Sc₂NbZn (space group P4/mmm), -1.2% biaxial strain in the (100) plane by DFT-PBEsol -> volume 18.6 A^3/atom
NbW₃S₈ (space group R3̄m) by r2SCAN+D3(BJ) (remark: doubtful: the cell and its end members may not have kept one structure) -> energy of mixing ΔE_mix (reference states: NbS₂ and WS₂, both in space group R3̄m) -7.391 meV/atom
MoTiCN (space group R3m), at 7.5 GPa by OFR2 -> density of states N(E) averaged over approximately EF ± 0.2 eV 0.382 states/eV per atom, mean Fermi speed 5.387 10⁵ m/s
MgP₂O₆ (space group P3̄1m), on the lattice of MgAs2O6 by DFT-HSE06 (remark: without LO-TO splitting) -> ω_max(Γ) 830 cm^-1
Ta₂C (space group P3̄1m) by DFT-HSE06 -> volume 13.7 A^3/atom; vs experiment: Ta2C (P-3m1): volume = 13.77 Å³/atom (293 K, diffraction)
BeMgZn₂Te₄ (space group P4̄2m) by DFT-PBEsol -> ΔEf -0.46 eV/atom
AuAlS₂ (space group P2/c) by N12 -> lowest ω_opt(Γ) (< 0 if imaginary) 36.23 cm^-1
cubic Laves phase NbCr₂, +1.5% biaxial strain in the (001) plane by AM05 -> density of states N(E) averaged over approximately EF ± 0.2 eV 1.151 states/eV per atom, E_strained − E_unstrained 4.529 meV/atom, ⟨σ∥⟩ (tension positive) 3.462 GPa
PdAgO₂ (space group Pmmm) by DFT-HSE06 -> density of states N(E) averaged over approximately EF ± 0.4 eV 0.228 states/eV per atom
Zr₃S₄Te₂ (space group P3̄m1) by r2SCAN+rVV10 -> lowest ω_opt(Γ) (< 0 if imaginary) 19.44 cm^-1
NbRhSi (space group F-43m) by DFT-PBEsol -> effective mass of electrons 0.17 mₑ
CdMg3S3Se (space group R3m) by DFT-PBEsol -> ΔEf -1.17 eV/atom
MgGeTeO₆ (space group P312) by DFT-PBEsol (remark: doubtful) -> reciprocal of the direction-averaged inverse hole effective mass 2.949 mₑ
Ge₂Sn₅Si (space group Cmm2), +1.5% biaxial strain in the (001) plane by DFT-HSE06 -> computed electronic band gap 0.00 eV
InGa₃P₃Sb (space group R3m), +1% biaxial strain in the (0001) plane by r2SCANh -> computed electronic band gap 0.44 eV
Sr₂AuO₂Cl (space group R3̄m) by vdW-DF2 (remark: doubtful) -> reciprocal of the direction-averaged inverse hole effective mass 6.737 mₑ
MgZn5Se6 (space group Pmm2) by GLLB-SC -> computed electronic band gap 2.59 eV
TaRu₃ (space group Pm3̄m) by LDA (VWN) -> density of states N(E) averaged over approximately EF ± 0.2 eV 1.121 states/eV per atom, mean Fermi speed 4.823 10⁵ m/s
ZnTiO₃ (space group P1̄), +2% biaxial strain in the (001) plane by DFT-r2SCAN -> volume 14.4 A^3/atom
TeO₃ (space group P6₃22) by DFT (LDA) -> computed electronic band gap 0.34 eV; vs experiment: TeO3 (R-3c): band gap = 3.1 eV (reanalysis of a published diffuse reflectance spectrum)
In₄S₃SeTe₂ (space group R3m), on the lattice of Sb4S3SeTe2 by DFT (LDA) -> density of states N(E) averaged over approximately EF ± 0.2 eV 0.185 states/eV per atom
SrEuIr₄Ge₄ (space group Cmmm) by DFT-HSE06 -> volume 18.7 A^3/atom
NaRa₂O₆Br (space group Fm3̄m) by DFT-HSE06 -> volume 14.5 A^3/atom
FeRh₃Al₂ (space group P4/mmm), -1.5% uniaxial strain along [100] by PBEsol+DMFT -> largest screened d-shell local moment in the paramagnetic phase 2.948 Bohr magnetons, max. instantaneous d moment 3.078 Bohr magnetons
HgCd₂S₂Se (space group R3m) by DFT-r2SCAN -> ΔEf -0.62 eV/atom
MoRh2Zn (space group Pmmm) by r2SCAN+SOC -> ΔEf -0.26 eV/atom
Na₃Ba₃AsSb₂ (space group P6̄2m) by DFT-r2SCAN -> volume 34.0 A^3/atom
ZrZnGa (space group F4̄3m) by DFT-PBEsol (remark: without LO-TO splitting) -> ω_max(Γ) 242 cm^-1
As₄Se₅ (space group P2₁/m) by HSE06+D3(BJ) -> lowest ω_opt(Γ) (< 0 if imaginary) 26.58 cm^-1
TiPt₂Se₆ (space group P3̄m1), at 2 GPa by r2SCAN+D3(BJ) -> lowest ω_opt(Γ) (< 0 if imaginary) 33.06 cm^-1
Cs₂HgBr₃Cl (space group Cm) by MACE-MPA-0 (machine-learned potential) -> ΔEf -1.41 eV/atom
TiTa2N (space group P4/nmm) by PET-OMAD-S (machine-learned potential) -> ΔEf -0.91 eV/atom